Calculated properties

beta-cristobalite SiO₂ in I4̄2d; DFT (PBEsol); elastic stiffness constant C13: 14.12 GPa; elastic stiffness constant C33: 82.64 GPa; elastic stiffness constant C44: 21.47 GPa; VRH Poisson's ratio: 0.057; polycrystalline longitudinal sound velocity: 5.309 km s⁻¹; speed of sound (shear waves, polycrystal): 3.639 km s⁻¹; vs experiment: SiO2 (amorphous): Poisson's ratio 0.17, longitudinal speed of sound 5968 m/s (293 K, fused silica); SiO2 (amorphous, fused quartz): transverse speed of sound 3765 m/s (293 K)
wurtzite CdSe in P63mc, at 2 GPa; DFT (PBEsol); elastic stiffness constant C13: 47.98 GPa; elastic stiffness constant C33: 90.76 GPa; elastic stiffness constant C44: 11.37 GPa; VRH Poisson's ratio: 0.400; polycrystalline longitudinal sound velocity: 3.680 km s⁻¹; speed of sound (shear waves, polycrystal): 1.504 km s⁻¹; vs experiment: CdSe (P63mc): C13 39.3 GPa (at room temperature, on a single crystal); CdSe (P63mc) at ambient pressure: C33 84.3 GPa, C44 13.17 GPa (single crystal, 298 K), Poisson's ratio 0.37, longitudinal speed of sound 3.86 km/s (300 K), transverse speed of sound 1.54 km/s (single crystal, 300 K, piezoelectrically active shear mode)
YScAl₂N₄ in R3̄m; DFT (PBEsol); elastic stiffness constant C13: 96.68 GPa; elastic stiffness constant C33: 463.4 GPa; elastic stiffness constant C44: 123.0 GPa; VRH Poisson's ratio: 0.251; polycrystalline longitudinal sound velocity: 8.928 km s⁻¹; speed of sound (shear waves, polycrystal): 5.151 km s⁻¹
TaHfC₂ in P4/mmm; DFT (PBEsol); elastic stiffness constant C13: 123.5 GPa; elastic stiffness constant C33: 649.1 GPa; elastic stiffness constant C44: 189.9 GPa; Drude plasma energy ħω_p averaged over directions: 6.551 eV; bare in-plane plasma frequency ωp,ab: 6.409 eV; Drude ħω_p (c-axis component): 6.825 eV
hcp Lu; DFT (PBEsol); elastic stiffness constant C13: 23.84 GPa; elastic stiffness constant C33: 102.0 GPa; elastic stiffness constant C44: 34.42 GPa; VRH Poisson's ratio: 0.216; polycrystalline longitudinal sound velocity: 3.052 km s⁻¹; speed of sound (shear waves, polycrystal): 1.836 km s⁻¹; vs experiment: C13 28 GPa (hcp, single crystal, 300 K, adiabatic), C33 81.83 GPa (hcp, single crystal, 198 K), C44 26.8 GPa (single crystal), Poisson's ratio 0.27, longitudinal speed of sound 2.765 km/s (293 K), transverse speed of sound 1.574 km/s (293 K)
In₂AlP₂As in I4̄m2; DFT-LDA; elastic stiffness constant C13: 57.86 GPa; elastic stiffness constant C33: 101.3 GPa; elastic stiffness constant C44: 45.92 GPa; VRH Poisson's ratio: 0.293; empirical-model Hv: 5.330 GPa; polycrystalline longitudinal sound velocity: 5.132 km s⁻¹
TaMoC₂ in P3̄m1; DFT-LDA; elastic stiffness constant C13: 267.3 GPa; elastic stiffness constant C33: 698.8 GPa; elastic stiffness constant C44: 242.4 GPa; VRH Poisson's ratio: 0.251; polycrystalline longitudinal sound velocity: 7.302 km s⁻¹; speed of sound (shear waves, polycrystal): 4.210 km s⁻¹
VNbCB in P3m1; DFT (PBEsol); elastic stiffness constant C13: 190.7 GPa; elastic stiffness constant C33: 473.3 GPa; elastic stiffness constant C44: 226.2 GPa; Drude plasma energy ħω_p averaged over directions: 5.999 eV; bare in-plane plasma frequency ωp,ab: 5.857 eV; Drude ħω_p (c-axis component): 6.272 eV
InAl₂P₂As in I4̄m2; SCAN; elastic stiffness constant C13: 60.33 GPa; elastic stiffness constant C33: 114.6 GPa; elastic stiffness constant C44: 28.68 GPa; VRH Poisson's ratio: 0.315; empirical-model Hv: 5.062 GPa; polycrystalline longitudinal sound velocity: 5.779 km s⁻¹
CdBeSSe in P3m1; DFT-LDA; elastic stiffness constant C13: 46.94 GPa; elastic stiffness constant C33: 165.7 GPa; elastic stiffness constant C44: 24.13 GPa; VRH Poisson's ratio: 0.321; polycrystalline longitudinal sound velocity: 4.762 km s⁻¹; speed of sound (shear waves, polycrystal): 2.445 km s⁻¹
TiTaCN in P4/mmm; DFT-LDA; elastic stiffness constant C13: 129.9 GPa; elastic stiffness constant C33: 774.4 GPa; elastic stiffness constant C44: 179.1 GPa; VRH Poisson's ratio: 0.227; polycrystalline longitudinal sound velocity: 7.776 km s⁻¹; speed of sound (shear waves, polycrystal): 4.623 km s⁻¹
MgZn2Se3 in I-4m2; DFT-LDA; elastic stiffness constant C13: 53.80 GPa; elastic stiffness constant C33: 86.99 GPa; elastic stiffness constant C44: 30.95 GPa; VRH Poisson's ratio: 0.334; polycrystalline longitudinal sound velocity: 4.490 km s⁻¹; speed of sound (shear waves, polycrystal): 2.244 km s⁻¹
TiNbCAs in P4/mmm; DFT (PBEsol); elastic stiffness constant C13: 66.25 GPa; elastic stiffness constant C33: 427.4 GPa; elastic stiffness constant C44: 66.58 GPa; VRH Poisson's ratio: 0.264; polycrystalline longitudinal sound velocity: 7.053 km s⁻¹; speed of sound (shear waves, polycrystal): 3.994 km s⁻¹
ε-TiH2 in I4/mmm, at 12 GPa; DFT-LDA; elastic stiffness constant C13: 171.1 GPa; elastic stiffness constant C33: 227.5 GPa; elastic stiffness constant C44: 35.03 GPa; VRH Poisson's ratio: 0.409; polycrystalline longitudinal sound velocity: 7.704 km s⁻¹; speed of sound (shear waves, polycrystal): 3.027 km s⁻¹
Pt2Si in I4/mmm, at 2.5 GPa; DFT (PBEsol); elastic stiffness constant C13: 205.6 GPa; elastic stiffness constant C33: 271.8 GPa; elastic stiffness constant C44: 67.68 GPa; VRH Poisson's ratio: 0.367; polycrystalline longitudinal sound velocity: 4.699 km s⁻¹; speed of sound (shear waves, polycrystal): 2.153 km s⁻¹
LiISe₃ in P6₃; DFT (PBEsol); elastic stiffness constant C13: -1.01 GPa; elastic stiffness constant C33: 23.22 GPa; elastic stiffness constant C44: 1.18 GPa; VRH Poisson's ratio: 0.295
CdPt in P6̄m2; DFT (PBEsol); elastic stiffness constant C13: 138.0 GPa; elastic stiffness constant C33: 284.6 GPa; elastic stiffness constant C44: 52.84 GPa; VRH Poisson's ratio: 0.360; polycrystalline longitudinal sound velocity: 3.935 km s⁻¹; speed of sound (shear waves, polycrystal): 1.841 km s⁻¹
RuCoSi₂ in P4/mmm; DFT (PBE); elastic stiffness constant C13: 152.7 GPa; elastic stiffness constant C33: 399.4 GPa; elastic stiffness constant C44: 65.83 GPa; VRH Poisson's ratio: 0.350; polycrystalline longitudinal sound velocity: 6.640 km s⁻¹; speed of sound (shear waves, polycrystal): 3.186 km s⁻¹
ordered In₀.₂₅Al₀.₇₅As in R3m; DFT (PBEsol); elastic stiffness constant C13: 36.61 GPa; elastic stiffness constant C33: 131.1 GPa; elastic stiffness constant C44: 31.00 GPa; VRH Poisson's ratio: 0.277; empirical-model Hv: 5.349 GPa; polycrystalline longitudinal sound velocity: 5.192 km s⁻¹
α-MoB2 in P6/mmm; DFT (PBEsol); elastic stiffness constant C13: 235.8 GPa; elastic stiffness constant C33: 427.5 GPa; elastic stiffness constant C44: 164.3 GPa; Drude plasma energy ħω_p averaged over directions: 8.375 eV; bare in-plane plasma frequency ωp,ab: 8.004 eV; Drude ħω_p (c-axis component): 9.072 eV
AlB2-type TaB₂, under 9 GPa pressure; DFT (PBEsol); elastic stiffness constant C13: 240.3 GPa; elastic stiffness constant C33: 537.0 GPa; elastic stiffness constant C44: 252.9 GPa; VRH Poisson's ratio: 0.229; polycrystalline longitudinal sound velocity: 7.253 km s⁻¹; speed of sound (shear waves, polycrystal): 4.300 km s⁻¹
ZrVC in R3m; DFT (PBEsol); elastic stiffness constant C13: 124.2 GPa; elastic stiffness constant C33: 208.6 GPa; elastic stiffness constant C44: 44.88 GPa; Drude plasma energy ħω_p averaged over directions: 4.391 eV; bare in-plane plasma frequency ωp,ab: 4.408 eV; Drude ħω_p (c-axis component): 4.359 eV
BeZnS₂ in P3m1; DFT (PBEsol); elastic stiffness constant C13: 46.02 GPa; elastic stiffness constant C33: 191.2 GPa; elastic stiffness constant C44: 37.84 GPa; VRH Poisson's ratio: 0.279; polycrystalline longitudinal sound velocity: 6.477 km s⁻¹; speed of sound (shear waves, polycrystal): 3.588 km s⁻¹
MoGe in P6̄m2; DFT (PBEsol); elastic stiffness constant C13: 186.0 GPa; elastic stiffness constant C33: 335.6 GPa; elastic stiffness constant C44: 184.6 GPa; VRH Poisson's ratio: 0.286; polycrystalline longitudinal sound velocity: 6.022 km s⁻¹; speed of sound (shear waves, polycrystal): 3.295 km s⁻¹
NaScSe₂ in R3̄m; DFT (PBEsol); elastic stiffness constant C13: 25.78 GPa; elastic stiffness constant C33: 70.11 GPa; elastic stiffness constant C44: 27.02 GPa; VRH Poisson's ratio: 0.238; polycrystalline longitudinal sound velocity: 4.548 km s⁻¹; speed of sound (shear waves, polycrystal): 2.666 km s⁻¹
ZrAu₂ in I4/mmm; DFT (PBEsol); elastic stiffness constant C13: 129.0 GPa; elastic stiffness constant C33: 293.1 GPa; elastic stiffness constant C44: 68.69 GPa; Drude plasma energy ħω_p averaged over directions: 2.443 eV; bare in-plane plasma frequency ωp,ab: 2.603 eV; Drude ħω_p (c-axis component): 2.085 eV
GaYN₂ in P4̄m2; DFT (PBEsol); elastic stiffness constant C13: 119.0 GPa; elastic stiffness constant C33: 171.3 GPa; elastic stiffness constant C44: 26.51 GPa; VRH Poisson's ratio: 0.390; polycrystalline longitudinal sound velocity: 5.797 km s⁻¹; speed of sound (shear waves, polycrystal): 2.465 km s⁻¹
CuIr in P4/mmm; DFT-LDA; elastic stiffness constant C13: 243.5 GPa; elastic stiffness constant C33: 289.2 GPa; elastic stiffness constant C44: 120.4 GPa; VRH Poisson's ratio: 0.361; polycrystalline longitudinal sound velocity: 4.826 km s⁻¹; speed of sound (shear waves, polycrystal): 2.250 km s⁻¹
RhNiAl₂ in P4/mmm; r2SCAN meta-GGA; elastic stiffness constant C13: 161.7 GPa; elastic stiffness constant C33: 253.8 GPa; elastic stiffness constant C44: 127.4 GPa; VRH Poisson's ratio: 0.298; polycrystalline longitudinal sound velocity: 6.629 km s⁻¹; speed of sound (shear waves, polycrystal): 3.556 km s⁻¹
hcp Tc in P6₃/mmc; DFT (PBEsol); elastic stiffness constant C13: 205.2 GPa; elastic stiffness constant C33: 590.2 GPa; elastic stiffness constant C44: 147.4 GPa; VRH Poisson's ratio: 0.298; polycrystalline longitudinal sound velocity: 6.784 km s⁻¹; speed of sound (shear waves, polycrystal): 3.637 km s⁻¹; vs experiment: Poisson's ratio 0.31 (hcp), longitudinal speed of sound 6220 m/s, or 6.22 km/s (hcp, polycrystal, 298 K), transverse speed of sound 3270 m/s (hcp, polycrystal, 298 K)
Al₂NP in R3̄m; DFT-LDA; elastic stiffness constant C13: 109.9 GPa; elastic stiffness constant C33: 328.5 GPa; elastic stiffness constant C44: 80.02 GPa; VRH Poisson's ratio: 0.336; polycrystalline longitudinal sound velocity: 8.120 km s⁻¹; speed of sound (shear waves, polycrystal): 4.035 km s⁻¹
Mo2CSi in P-6m2; DFT (PBEsol); elastic stiffness constant C13: 187.8 GPa; elastic stiffness constant C33: 538.7 GPa; elastic stiffness constant C44: 211.8 GPa; Drude plasma energy ħω_p averaged over directions: 4.002 eV; bare in-plane plasma frequency ωp,ab: 3.619 eV; Drude ħω_p (c-axis component): 4.674 eV